{"formula": "Ag2 Cu1 In1 O8 P2", "sg": "C2/m", "xc": "HSE", "calculated band gap [eV]": 2.5}
{"formula": "InGaP2", "sg": "P3m1", "xc": "HSE06@PBE", "calculated min. direct gap [eV]": 1.353, "observed": "InGaP2 (alloy, F-43m): band gap 1.9 eV (295 K)"}
{"formula": "F5 Pd1 Sr1", "sg": "C2/c", "case": "Pd-site Au (Au_Pd), 25% Au-doped", "xc": "PBE0", "calculated HOMO-LUMO energy gap ΔEHL [eV]": 1.753}
{"formula": "Mo2 Ti2 V1", "sg": "R-3m", "case": "(0001) face, 9.0 Å slab", "xc": "HSE", "D(E) averaged from about 0.2 eV below to about 0.2 eV above EF [states/eV per atom]": 0.797}
{"formula": "Y2IrRh", "sg": "P4/mmm", "case": "neutral Ir vacancy, 32-atom cell", "xc": "r²SCAN", "D(E) averaged from about 0.4 eV below to about 0.4 eV above EF [states/eV per atom]": 0.457}
{"formula": "Cl1 Co1 F1", "sg": "P2_1/m", "case": "free-standing 2D crystal, number of layers: 2", "xc": "sX-LDA", "calculated band gap [eV]": 5.9}
{"formula": "TlAsSe3", "sg": "P21", "case": "(100) surface, 14.3 Å film", "xc": "HSE", "electron affinity χ [eV]": 3.6}
{"formula": "Na3ScF6", "sg": "P21/c", "case": "(001) surface, 16.2 Å film", "xc": "HSE", "average nearest-neighbor distance [Å]": 2.083, "separation of the film's two opposite outermost atomic planes [Å]": 16.03, "smallest interatomic separation [Å]": 1.969}
{"formula": "Ag1 Se2 Y1", "sg": "P-3m1", "case": "(11-20) face, 8.0 Å slab", "xc": "HISS", "IP [eV]": 6.2}
{"formula": "Gd1 P1 Pt1", "sg": "P-6m2", "case": "(11-20) face, 10.3 Å slab", "xc": "GGA-PBEsol", "surface energy γ [J/m2]": 1.6}
{"formula": "Hf1 Ni1 Rh4 Zn2", "sg": "P4/mmm", "case": "neutral Zn antisite on the Rh site (Zn_Rh), relative to the pure elements, supercell of 32 atoms", "xc": "PET-OMat-S (machine-learned potential)", "energy of formation [eV]": 0.5}
{"formula": "Hf3 O8 Sn1", "sg": "P2", "xc": "r²SCAN", "enthalpy of mixing ΔH_mix from the Pbcn end members SnO2 and HfO2 [meV atom⁻¹]": 9.333}